Calculated properties

We ran PBE0@PBE on a sheet of SnSSe (bilayer, parallel stacking, Se over S) (remark: doubtful) and found that its electron affinity is 5.16 eV.
We ran LAK on orthorhombic ZrPdSi$_{2}$ (No. 31) and found that its calculated band gap E$_{g}$ is 0.00 eV.
We ran DFT-r2SCAN on tetragonal Sr$_{2}$NbTiO$_{6}$ (No. 123) and found that its calculated band gap E$_{g}$ is 0.00 eV.
When zircon-type BNbO$_{4}$ is calculated with rSCAN (remark: doubtful: it includes the strain energy of another functional's geometry), the E$_{f}$ is -2.76 eV atom⁻¹.
We ran DFT-r2SCAN on GaSb (gallium(III) antimonide) and found that its calculated band gap E$_{g}$ is 0.42 eV. Measurements on it find a band gap of 0.7 eV (zincblende, 300 K).
When a sheet of SnS$_{2}$ (tin(IV) sulfide) (bilayer, one layer rotated by 180°, S over deeper-lying S) is calculated with DFT (LDA), the ionization potential is 6.88 eV.
When a sheet of ZrAsBr (bilayer, parallel stacking, As over Br) is calculated with PBE+D3(BJ) (remark: doubtful), the ionization potential is 4.74 eV.
When a sheet of ZrS2 is calculated with PBE+D3(BJ), the E$_{f}$ is -1.59 eV atom⁻¹.
We ran DFT (LDA) on monoclinic Pb$_{2}$Cd$_{2}$Se$_{2}$TeS (No. 7) (2/2 superlattice) and found that its volume per atom is 25.3 Å³ per atom.
When PbBrCl (Cmmm) (1 + 1 superlattice) is calculated with PET-OMAD-S (machine-learned potential), the volume per atom is 35.0 Å³ per atom.
When trigonal ZrSnSe$_{4}$ (No. 156) is calculated with RPBE, the electron band mass is 0.45 m_e.
When a sheet of MoS$_{2}$ (molybdenum(IV) sulfide) (bilayer, 0° twist, S atop S) is calculated with DFT (LDA), the calculated band gap E$_{g}$ is 1.53 eV.
When orthorhombic Zn$_{2}$GeSe$_{2}$S$_{2}$ (No. 42) (1/1 superlattice) is calculated with DFT (LDA), the average nearest-neighbor distance around Se (CN = 3) is 2.393 Å.
When a sheet of InSbSeTe2 (two layers, turned 180°, Te over Se) is calculated with DFT-r2SCAN (remark: doubtful), the electron affinity is 5.35 eV.
When PdCoSi2 (Pmmn) is calculated with SevenNet-l3i5 (machine-learned potential), the Debye characteristic temperature from elastic data is 315.2 K.
We ran EAM (force field) on CoNiAg2Cu4 (P4/mmm) (1 + 1 superlattice) (remark: not the ground state) and found that its modulus of rigidity (Hill average) is 24.10 GPa and its isotropic Young's modulus in the Voigt–Reuss–Hill (VRH) scheme is 67.67 GPa.
When tetragonal SrPdPt (No. 115) (2/2 superlattice) is calculated with vdW-DF2, the DOS within ~0.4 eV of E$_{F}$ is 0.497 states/eV per atom.
When a sheet of GeSb2STe3 (two layers, parallel, Te over Te) is calculated with rev-vdW-DF2 (remark: doubtful: the k-mesh, or the interpolation on it, may be too coarse), the WF is 4.42 eV.
When monoclinic IrPtCo$_{2}$Si$_{4}$ (No. 6) (2/2 superlattice) is calculated with MACE-MPA-0 (machine-learned potential), the volume per atom is 13.3 Å³ per atom.
When rhombohedral ordered Mo$_{0.5}$W$_{0.5}$O$_{3}$ (No. 166) (2/2 superlattice) is calculated with DFT-PBE, the density is 5.568 g/cm^3, the average distance from each atom to its closest neighbor is 1.912 Å, the a-axis lattice constant is 5.413 Å, the c is 26.50 Å, the average nearest-neighbor distance around W (CN = 6) is 1.917 Å and the average nearest-neighbor distance around Mo (CN = 6) is 1.910 Å.
When orthorhombic AgPt (No. 59) (4/4 superlattice) is calculated with DFT-PBE, the average nearest-neighbor distance around Pt (CN = 12) is 2.836 Å.
When tetragonal LaGdPt$_{2}$Bi$_{2}$ (No. 115) (1/1 superlattice) is calculated with DFT-PBE, the magnetization M is 1.17 μB per atom.
When In2AlSb3 (P3m1) is calculated with DFT-r2SCAN (remark: doubtful: it includes the strain energy of another functional's geometry), the E$_{f}$ is -0.23 eV atom⁻¹.
We ran DFT-PBE on cubic WFe$_{2}$Al (No. 225) and found that its DOS within ~0.4 eV of E$_{F}$ is 0.689 states/eV per atom, its near-E$_{F}$ spin polarization is 69.89 % and its maximum local spin moment is 0.519 μ_B.